Computed values

LiTi₂O₄ (I4₁/amd), V_Li⁰, 28-atom host supercell, chemical potentials taken from the elemental phases | SevenNet-l3i5 (machine-learned potential) | defect formation energy: 2.31 eV
Zr₈C₃N₅ (Cm) | PW91 | density of states within about 0.4 eV of the Fermi energy: 0.276 states/eV per atom
lautite (CuAsS) (Pnma) | DFT-PBE | unit cell dimension a: 11.44 Å | lattice parameter b: 3.828 Å | c-axis length: 5.468 Å | D_calc: 4.730 g cm⁻³ | average nearest-neighbor distance: 2.300 Å | minimum atomic pair distance r_min: 2.296 Å [experiment: a = 11.347, b = 3.753, c = 5.453 Å (298 K, diffraction, on the paper's own axes); CuAsS (lautite, Pna21): density 4.9 g/cm³ (measured)]
HfTaS₂Se₂ (Pm), V_S⁰ (next to 2 Hf and 1 Ta), 24-atom host supercell, chemical potentials taken from the elemental phases | DFT-PBE (remark: doubtful: it includes the strain energy of another functional's geometry) | defect formation energy: 3.55 eV
SnGe₆Si (P3m1) | optB86b-vdW | density of states within about 0.4 eV of the Fermi energy: 0.078 states/eV per atom
Mo₃CP₂ (R32), (101̄0) facet, 7.8-Å-thick slab | DFT-PBEsol | E_vac − E_F: 4.43 eV
InGaAsSb (P3m1) | DFT-PBEsol | volume: 28.3 Å^3/atom
AlBNAs (P6̄m2) | r2SCAN+rVV10 | volume: 15.8 Å^3/atom
1T-PtSSe, two-dimensional structure, 3-layer | PBE+D3(BJ) | average nearest-neighbor distance: 2.448 Å | height difference Δz between the highest and lowest atoms: 12.13 Å | mean layer spacing: 4.798 Å
rock-salt SrS (Fm3̄m) | AM05 | volume: 27.0 Å^3/atom [experiment: volume 27.14 Å³/atom (diffraction)]
Sn₃GeO₈ (Immm), In_Sn (site 1 of 2), substituted fraction x = 1/6 | DFT-PBEsol | unit cell dimension a: 6.290 Å | lattice parameter b: 6.645 Å | c-axis length: 6.705 Å | ⟨d_NN⟩ (dopant site, 6-fold coordination): 2.127 Å | relative change in volume per atom: 1.434 %
Ti₂CN (R3̄m), (112̄0) facet, 9.0-Å-thick slab | DFT-PBEsol | density of states within about 0.2 eV of the Fermi energy: 0.450 states/eV per atom